Sr$_4$Hf$_3$O$_{10}$ (I4/mmm, tetragonal), at a pressure of 10 GPa / B3LYP / calculated VBM–CBM gap 5.69 eV
BaRuPF (P4/nmm, tetragonal), -1% [100] uniaxial strain / PBEsol / calculated VBM–CBM gap 0.00 eV
ZnAl$_2$O$_4$ spinel (Fd$\bar{3}$m, cubic) / MS-B86bl / calculated VBM–CBM gap 4.39 eV
NbMnNi$_2$ (I4/mmm, tetragonal) / OFR2 / calculated VBM–CBM gap 0.00 eV
Ca$_2$CrO$_4$ (I4/mmm, tetragonal), moments aligned ferromagnetically / PBEsol / calculated VBM–CBM gap 0.00 eV
PbCd$_4$S$_3$Te$_2$ (I4/mmm, tetragonal) / HSE06 / calculated VBM–CBM gap 0.00 eV
C$_{34}$H$_{20}$F$_4$O$_2$ (P$\bar{1}$, triclinic), at a pressure of 3 GPa / HISS / calculated VBM–CBM gap 1.66 eV
Sr$_2$HgSn (Fm$\bar{3}$m, cubic) / B3PW91 / calculated VBM–CBM gap 0.99 eV
C$_{16}$H$_{11}$N$_3$ (P$\bar{1}$, triclinic) / PBE0 / calculated VBM–CBM gap 3.30 eV
Co$_2$NiCu (P4mm, tetragonal) / HISS / calculated VBM–CBM gap 0.00 eV
MnGe$_4$S$_5$ (I4, tetragonal), AFM, alternating (001) planes / CAM-B3LYP / calculated VBM–CBM gap 3.55 eV
pyrochlore Lu$_2$Pt$_2$O$_7$ / r2SCAN / calculated VBM–CBM gap 1.92 eV
cubic antiperovskite Sr$_3$SnO, (001) plane strained biaxially by -2% / PBEsol / calculated VBM–CBM gap 0.00 eV
RbPbP (P6$_3$mc, hexagonal), with the lattice vectors of RbPbAs / MVS / calculated VBM–CBM gap 0.88 eV
C5H10N2Te2 (C2/c) / r2SCANh / calculated VBM–CBM gap 2.12 eV
Cu$_4$CdHgSn$_2$Te$_8$ (Amm2, orthorhombic), at a pressure of 2 GPa / SCAN0 / calculated VBM–CBM gap 1.14 eV
TiTaFeCo (F-43m), -3% biaxial strain in the (001) plane / r2SCAN / calculated VBM–CBM gap 0.00 eV
La$_4$Cu$_4$O$_4$SSe$_3$ (P4mm, tetragonal), +0.8% [110] uniaxial strain / HSE06 / calculated VBM–CBM gap 2.76 eV
Tl$_2$Li$_2$SeTe (P4mm, tetragonal) / HSE06 / calculated VBM–CBM gap 1.27 eV
CoNiAgCu (Pmm2), +1% uniaxial strain along [001] / PBEsol / calculated VBM–CBM gap 0.00 eV
V$_2$Sn$_3$S$_{10}$ (C2/m, monoclinic) / HSE06+D3(BJ) / calculated VBM–CBM gap 0.00 eV
PdGeS$_3$ (C2/m, monoclinic) / HSE06 / calculated VBM–CBM gap 2.23 eV
Mn9Cd3CN2 (P-3m1) / PBEsol+DMFT / calculated VBM–CBM gap 0.00 eV
PdS$_2$ (Pnnm, orthorhombic), (100) plane strained biaxially by +3.6% / revTPSS / calculated VBM–CBM gap 0.00 eV; vs observed: unstrained PdS2 (Pbca): band gap 0.7 eV
Ni5LiP (P4/mmm), +4.5% uniaxial strain along [110] / PBEsol+DMFT / calculated VBM–CBM gap 0.00 eV
InCrBF6 (P1), spins up-up-down / revPBE0 / calculated VBM–CBM gap 4.57 eV
BClBrI (P2$_1$/m, monoclinic), (010) biaxial strain, ε$_∥$ = +1%, ε$_⊥$ = 0 / evGW0@r2SCAN / calculated VBM–CBM gap 6.75 eV
ZrTa$_4$Mo (Amm2, orthorhombic) / SCAN+rVV10 / calculated VBM–CBM gap 0.00 eV
MnRh$_2$Al (P4/mmm, tetragonal) / HSE06 / calculated VBM–CBM gap 0.00 eV
LaMnPtGe$_2$ (I$\bar{4}$m2, tetragonal), (001) biaxial strain, ε$_∥$ = -3%, ε$_⊥$ = 0 / mBEEF / calculated VBM–CBM gap 0.00 eV
KNbO$_3$ (P4mm, tetragonal), sheared by +1.8% between the [110] and [001] axes / HSE06 / calculated VBM–CBM gap 3.34 eV
CaMgS$_2$ (Pmmn, orthorhombic) / HSE06 / calculated VBM–CBM gap 3.00 eV